| crystal | space group | method | calculated band gap [eV] | expt. |
|---|---|---|---|---|
| rutile SnO2 | P42/mnm | HSE06 | 2.93 | band gap = 3.6 eV (bulk) |
| S | R-3, no. 148 | r2SCAN+rVV10 | 2.11 | S (Fddd): band gap = 2.6 eV (300 K) |
| ScAsS | Pnma | HSE06 | 0.00 | - |
| Cu2GaBS4 | I-4 | an optimally tuned hybrid with spin-orbit coupling | 3.27 | - |
| Cu2BeGeTe4 | I-4, no. 82 | HSE06 | 0.68 | - |
| Sr6Y2Al4O15 | C2, no. 5 | HSE06 | 5.79 | - |
| PdSe2 | C2/c, no. 15 | HSE06 | 0.90 | PdSe2 (Pbca): band gap = 0.4 eV (powder, resistivity) |
| Sb2Se2S | Pnma, no. 62 | r2SCAN+rVV10 | 1.06 | Sb2Se2S (alloy, Pnma): band gap = 1.25 eV (nanostructure, optical absorption) |